We ran revPBE+D3 on monoclinic Ba$_2$ZnSi$_2$O$_7$ (No. 15) and found that its clamped-ion dielectric permittivity ε(∞) is 3.15.
We ran revPBE+D3 on stannite Cu2ZnGeSe4 (I-42m) and found that its a is 5.540 angstrom and its unit-cell edge length c is 11.085 angstrom. In the lab, it shows a = 5.61, c = 11.047 Å (stannite, 300 K).
When Heusler Ni$_2$HfAl is calculated with AM05, the magnetic moment per atom is 0.00 μB per atom.
When hexagonal Sc$_5$Pb$_3$ (No. 193) is calculated with revPBE+D3, the a is 8.423 angstrom and the unit-cell edge length c is 6.044 angstrom. Experimentally, Sc5Pb3 (P63/mcm) has a = 8.467, c = 6.158 Å (diffraction).
We ran revPBE+D3 on CuSe3Br (Pmna) and found that its a is 14.302 angstrom, its b is 4.170 angstrom and its unit-cell edge length c is 7.700 angstrom. Experiment gives it a = 14.363, b = 4.488, c = 7.696 Å (diffraction, on the paper's own axes).
When tetragonal Co$_2$B (No. 140) is calculated with revTPSS, the formation energy from the elements is -0.30 eV/atom.
We ran r2SCAN on B11 ZrAg and found that its volume is 20.0 Å3/atom. Experiment gives it a volume of 19.85 Å³/atom (diffraction).
When chalcopyrite AgAlTe$_2$ (on the r2SCAN+rVV10 structure) is calculated with HSE06, the theoretical direct band gap is 2.12 eV. Experiment gives AgAlTe2 (I-42d) a band gap of 2.35 eV.
When α-Sn (Fd-3m) is calculated with r2SCAN+D4 (remark: the same as without the splitting, since it has no polar mode), the highest zone-centre mode frequency (LO/TO splitting included) is 191 cm^-1. Measurements on it find a zone-centre LO phonon of 6 THz (α, 90 K, inelastic neutron scattering).
When corundum-type V$_2$O$_3$ is calculated with optB88-vdW, the K$_0$ is 213 GPa. In experiments on it, the bulk modulus is 197 GPa (powder, synchrotron X-ray diffraction in helium to 18.9 GPa).
We ran G0W0 from r2SCAN on monoclinic Rb$_3$Ta$_2$AsS$_{11}$ (No. 9) (on the r2SCAN+rVV10 structure) and found that its theoretical direct band gap is 3.38 eV. When Rb3Ta2AsS11 (Cc) is measured, the optical gap is 2.21 eV (powder, electronic absorption spectroscopy).
When zinc-blende AlP (No. 216) is calculated with PBE, the volume is 20.9 Å3/atom.